MgIn₁₄TcO₂₄ (P1̄); HSEsol (remark: the magnetic order is undecided); largest atomic magnetic moment 1.78 μB; saturation magnetisation μ_0M_s 0.07 T; energy by which FM order is favored over the best competing order 0.0 meV per magnetic atom
hafnium silicon telluride (P4/nmm), scheme: MBD-FI, parts: layers; HSE06+TS (on r²SCAN+D4's structures); HSE06+TS exfoliation energy 44.6 meV/Å²
Zr₃Nb₂Ga₃B (P6₃/mcm); r²SCAN; density 7.32 g/cm3; energy above the lowest-energy combination of other phases 54 meV atom⁻¹; cohesive energy E_c 5.59 eV/atom; DOS at the Fermi level 0.74 per eV per atom
Y₄MgAs₄Te (I4/mmm); r²SCAN; net spin moment 0.0 μB per atom
Cu2SiO4 (I41/amd), (112) surface; r²SCAN+U; surface energy σ 1.4 J m⁻²
KYZnTe₃ (Cmcm), neutral Te monovacancy, Te-rich; r²SCAN+rVV10; defect formation enthalpy ΔH_f 2.8 eV
Pb15MoS16 (I4/mmm), (110) surface; r²SCAN+rVV10; surface energy σ 0.4 J m⁻²
NaSrPaZrO₆ (P2₁); HSE; calculated bandgap 5.4 eV
MgB (R3̄m); r²SCAN; calculated bandgap 0.0 eV
KZr₆C₄Te₄ (P2/m); r²SCAN+rVV10; shear modulus of elasticity 34 GPa; Young's modulus E 88 GPa
BPH (Cm); HSE; calculated bandgap 2.9 eV
Hf2MoC3 (C2/m), (131) surface; r²SCAN; work function 3.5 eV
HeY₈P₈ (F4̄3m), treated as non-magnetic; r²SCAN; E_form -1.6 eV/atom
Ti2BiAs (P63/mmc), (10-10) surface; r²SCAN; ΔE_Cl* (r2SCAN) -1.58 eV
TaPt₉In₂ (P3̄m1); r²SCAN; net spin moment 0.0 μB per atom
MgBeHfO4 (Pnma); a hybrid's calculation of manganese's light (HSE06 ΔSCF on r²SCAN+U's structure, scaled to measurement); E_em(Mn²⁺) 1.86 eV